compound & space group & case & theory & remark & result & experiment \\
\hline
In2PSb & P3m1 & under +0.5% of biaxial strain in the (0001) plane & LDA & - & unit-cell edge length a 4.351 Å; lattice parameter c 7.138 Å & - \\
Mg₂Zn₄S₅Se & P3m1, No. 156 & - & GGA-PBE & - & unit-cell edge length a 3.933 Å; lattice parameter c 19.41 Å & - \\
ordered Zr₀.₅Ti₀.₅Se₂ & P2/m, No. 10 & Bi_Zr, (100)-oriented, in-plane biaxial strain of +2.4%, 1 of 4 sites doped & PBE+D3(BJ) & - & unit-cell edge length a 5.837 Å; unit-cell parameter b 3.700 Å; lattice parameter c 6.415 Å; mean dopant-site bond length (CN = 6) 2.860 Å; change in cell volume per atom -0.416 % & - \\
ZnSiN₂ & P3m1, No. 156 & - & GGA-PBEsol & - & unit-cell edge length a 3.047 Å; lattice parameter c 5.205 Å & - \\
VO₂ & - & film with its surfaces parallel to the (100) planes, approximately 9 Å thick & GGA-PBE & - & unit-cell edge length a 2.840 Å; unit-cell parameter b 4.579 Å; ⟨dNN⟩ 1.846 Å; distance between the outermost atomic planes 8.900 Å & - \\
GaBNP & Pmn2₁, No. 31 & Hg_B, substituted fraction x = 1/8 & r²SCAN & - & unit-cell edge length a 3.230 Å; unit-cell parameter b 5.652 Å; lattice parameter c 5.402 Å; mean separation between the doped site and its nearest neighbour (NN) 2.218 Å; change in cell volume per atom 5.345 % & - \\
FePd & R-3m & - & GGA-PBEsol & - & unit-cell edge length a 2.677 Å; lattice parameter c 12.88 Å; D_calc 10.12 g/cm3; ⟨dNN⟩ 2.645 Å; separation of the closest pair of atoms 2.645 Å & - \\
In₃Al₂P₃As₂ & R3m, No. 160 & - & GGA-PBE & - & unit-cell edge length a 4.145 Å; lattice parameter c 50.92 Å; D_calc 4.217 g/cm3; ⟨dNN⟩ 2.505 Å; separation of the closest pair of atoms 2.374 Å & - \\
WGeSi & I4mm, No. 107 & Sb_Si, substituted fraction x = 1/9 & GGA-PBE & - & unit-cell edge length a 3.312 Å; lattice parameter c 8.176 Å; mean dopant-site bond length (CN = 10) 2.769 Å; change in cell volume per atom 2.673 % & - \\
pyrite-type MgO₂ & - & Cl_O, with 12.5% chlorine & GGA-PBE & - & unit-cell edge length a 5.103 Å; mean separation between the doped site and its nearest neighbour (NN) 2.207 Å; change in cell volume per atom 13.77 % & - \\
rhombohedral Sb & R-3m, No. 166 & Sn_Sb, substituted fraction x = 1/32 & r²SCAN & - & unit-cell edge length a 4.325 Å; lattice parameter c 11.66 Å; mean dopant-site bond length (CN = 6) 3.143 Å; change in cell volume per atom -0.504 % & - \\
Al2Cu & P-3m1 & - & GGA-PBE & - & unit-cell edge length a 2.870 Å; lattice parameter c 6.204 Å; D_calc 4.410 g/cm3; ⟨dNN⟩ 2.571 Å; separation of the closest pair of atoms 2.571 Å & Al2Cu (θ, tetragonal, I4/mcm): density 4.34 g/cm³ \\
AuGaTe₂ & P3m1, No. 156 & - & LDA & - & unit-cell edge length a 4.381 Å; lattice parameter c 7.042 Å; D_calc 7.404 g/cm3; ⟨dNN⟩ 2.630 Å; separation of the closest pair of atoms 2.583 Å & - \\
NiPS₃ & C2/m, No. 12 & - & rev-vdW-DF2 & - & unit-cell edge length a 5.785 Å; unit-cell parameter b 10.02 Å; lattice parameter c 6.534 Å & a = 5.816, b = 10.074, c = 6.621 Å (monoclinic layered, single crystal, 293 K, single-crystal XRD, on the paper's own axes) \\
CdI2-type NiO₂ & - & - & PBE+D3(BJ) & - & unit-cell edge length a 2.818 Å; D_calc 4.986 g/cm3; ⟨dNN⟩ 1.881 Å; average spacing between neighboring layers 4.391 Å & - \\
HfWN₂ & P-6m2, No. 187 & C_N, substituted fraction x = 1/18 & GGA-PBEsol & - & unit-cell edge length a 2.948 Å; lattice parameter c 5.650 Å; mean dopant-site bond length (CN = 6) 2.203 Å; change in cell volume per atom 0.116 % & - \\
CdGeAs2 & Aem2 & Sb substituting for Ge (site 2 of 2), 12.5% Sb & r²SCAN & - & unit-cell edge length a 8.429 Å; unit-cell parameter b 8.578 Å; lattice parameter c 11.49 Å; mean dopant-site bond length (CN = 4) 2.668 Å; change in cell volume per atom 1.750 % & - \\
MgCd₂Zn₃O₆ & P3m1, No. 156 & - & GGA-PBE & - & unit-cell edge length a 3.389 Å; lattice parameter c 16.68 Å & - \\
ordered Ge₀.₂Si₀.₈ & Cm, No. 8 & P_Si (site 6 of 8), substituted fraction x = 1/24 & r²SCAN & doubtful & unit-cell edge length a 12.81 Å & - \\
Al₆PAs₅ & Pm, No. 6 & - & r²SCAN & - & unit-cell edge length a 6.907 Å; unit-cell parameter b 3.991 Å; lattice parameter c 9.770 Å & - \\
InGa₂AlAs₄ & P-4m2, No. 115 & Ti_In, substituted fraction x = 1/4 & r²SCAN & - & unit-cell edge length a 4.057 Å; lattice parameter c 11.64 Å; mean dopant-site bond length (CN = 4) 2.525 Å; change in cell volume per atom -0.777 % & - \\
InAlPAs & R3m, No. 160 & - & LDA & - & unit-cell edge length a 4.039 Å; lattice parameter c 19.89 Å; D_calc 4.390 g/cm3; ⟨dNN⟩ 2.450 Å; separation of the closest pair of atoms 2.425 Å & - \\
RuCo₅Al₆ & P4/mmm, No. 123 & Mn_Co (site 1 of 3), substituted fraction x = 1/10 & GGA-PBE & - & unit-cell edge length a 4.102 Å; lattice parameter c 8.620 Å; mean dopant-site bond length (CN = 8) 2.534 Å; change in cell volume per atom 1.042 % & - \\
ordered In₀.₅Al₁.₅O₃ & R3, No. 146 & Zn_In, substituted fraction x = 1/4 & GGA-PBE & - & unit-cell edge length a 4.984 Å; lattice parameter c 13.43 Å; mean dopant-site bond length (CN = 6) 2.154 Å; change in cell volume per atom -1.085 % & - \\